DFT results

[DFT-PBE] delafossite CuGaO2 in R-3m: computed E_gap = 0.76 eV; vs experiment: band gap 2.55 eV (powder, optical absorption)
[an optimally tuned hybrid with spin-orbit coupling] monoclinic Ag2MoI4O14 in C2/c, with r2SCAN cell and atomic positions: computed minimum direct energy gap = 4.67 eV
[r²SCAN0] β-RuP4 in P-1, with r2SCAN cell and atomic positions: computed minimum direct energy gap = 2.96 eV; vs experiment: band gap 0.64 eV (h, triclinic, powder, 400 to 550 K, thermal gap, twice the resistivity activation energy, resistivity vs temperature)
[HSE06+D3] rock-salt KBr in Fm-3m: static dielectric constant ε_0 = 4.6; vs experiment: static permittivity 4.9
[vdW-DF2] cubic Ni2HfGa in Fm-3m: formation enthalpy = -0.44 eV atom⁻¹
[DFT-PBE] rock-salt LiF: bulk modulus K = 67 GPa; vs experiment: bulk modulus 65 GPa (isothermal, static compression)
[AM05] AlB2-type CrB2: Cr spin magnetic moment m_s = 0.86 μB; vs experiment: ordered moment 0.5 μB (for Cr, in a cycloidal order, by neutron scattering, on a very thin sample)
[optB88-vdW] skutterudite CeRu4P12: formation enthalpy = -0.68 eV atom⁻¹
[DFT-HSE06] tetragonal BaMn2Sb2 in I4/mmm: Debye temperature θ_D = 203 K; vs experiment: Debye temperature 202 K (tetragonal ThCr2Si2-type, calorimetric, heat capacity)
[B3LYP] rhombohedral B6O in R-3m: bulk modulus K = 234 GPa; vs experiment: bulk modulus 221 GPa (ceramic, 298 K, with <1% B2O3, extrapolated to zero porosity)
[revTPSS] rock-salt YbS in Fm-3m (remark: without LO-TO splitting): highest Γ-point phonon frequency = 245 cm^-1; vs experiment: zone-centre TO phonon 203 cm⁻¹ (77 K, IR)
[LAK] rock-salt LaN in Fm-3m: longitudinal sound speed c_l = 5.73 km/s, shear wave velocity = 3.23 km/s, Debye temperature θ_D = 399 K; vs experiment: Debye temperature 300 K (B1, calorimetric, computed per mole of metal atoms, not per mole of all atoms, low-temperature specific heat)
[r²SCANh] Ta2AlC MAX phase: V/N = 14.2 Å3/atom
[r²SCANh] alpha-MoO3 in Pnma (remark: the highest of several in any direction): LO phonon frequency at Γ = 1089 cm^-1
[DFT-r2SCAN] chalcopyrite CuInSe2 in I-42d: a-axis length = 5.807 Å, lattice parameter c = 11.667 Å; vs experiment: a = 5.784, c = 11.621 Å (293 K, diffraction)
[r²SCAN, corrected for spin-orbit coupling] CsCl-type CsAu in Pm-3m: formation enthalpy = -0.30 eV atom⁻¹